crystal, symmetry, case, theory, remark, result, expt.
SbNbS4, P-6m2, "molybdenum-for-niobium substitution (MoNb), 1-in-4 replacement", GGA-PBE, doubtful: it includes the strain energy of another functional's geometry, energy of substitution 0.85 eV, -
europium tin nitride (EuSnN2), P3m1, -, GGA-PBE, -, cell volume per atom 18.4 Å³ per atom, -
cadmium tin sulfide (CdSnS2), P4/mmm, "(110) surface, 5.6 Å thick film", PBE+D3(BJ), -, density of states within about 0.2 eV of the Fermi energy 0.097 states/eV per atom, -
ordered Sn0.5Ge0.25Si0.25, P3m1, -, PET-OMat-S (machine-learned potential), -, compression modulus 47 GPa, -
Cd12Se9Te2S, Cm, -, GGA-PBE, -, directional harmonic mean hole mass ⟨1/mh*⟩⁻¹ 0.188 mₑ; energy relative to the composition-weighted average of Cd4Se3Te and Cd4Se3S in their Cm forms -2.035 meV/atom, -
zinc telluride (ZnTe), -, "(110) surface, 10.9 Å thick film", GGA-PBEsol, -, ionization potential (IP) 5.23 eV, ionisation energy = 5.76 eV ((110) face)
In3GaSe2TeS, P31m, -, PBE+D3, -, directional harmonic mean hole mass ⟨1/mh*⟩⁻¹ 0.170 mₑ, -
Ta4As3P, C2, -, PET-OMat-S (machine-learned potential), -, VRH shear modulus G 99.89 GPa; Young's modulus (Voigt–Reuss–Hill average) 253.1 GPa; largest normal-mode wavenumber at the simulation cell's Brillouin-zone center 357.3 cm-1; energy relative to the composition-weighted average of TaAs and TaP in their I41md forms 11.92 meV/atom; Poisson's ratio (Hill) 0.267; polycrystalline P-wave velocity 5.154 km s⁻¹, -